How well do first-principles methods describe V2GeN (P63/mmc)?

### Lattice constant c
| source | value | notes |
|---|---|---|
| DFT-r2SCAN | 11.99 Å | calculated |
| expt. | 12.257 Å | powder XRD |

### Lattice constant a
| source | value | notes |
|---|---|---|
| DFT-r2SCAN | 2.986 Å | calculated |
| expt. | 2.987 Å | powder XRD |

### Band gap
| source | value | notes |
|---|---|---|
| MS-PBEl | 0.00 eV | calculated |
| WC | 0.00 eV | calculated |
| DFT-PBEsol | 0.00 eV | calculated |
| PBEsol+DMFT | 0.00 eV | calculated |
| r2SCAN+SOC | 0.00 eV | calculated |
| rev-vdW-DF2 | 0.00 eV | calculated |
| DFT-r2SCAN | 0.00 eV | calculated |
| DFT-HSE06 | 0.00 eV | calculated |
| expt. | 0 eV | metallic, no gap |